Simulation summary

formula & symmetry & lab value & functional & K_0 [GPa] \\
\hline
ZrGeO4 & C2/m, no. 12 & ZrGeO4 (I41/a): bulk modulus = 238 GPa (high-pressure angle-dispersive powder X-ray diffraction) & SevenNet-0 (machine-learned potential) & 127 \\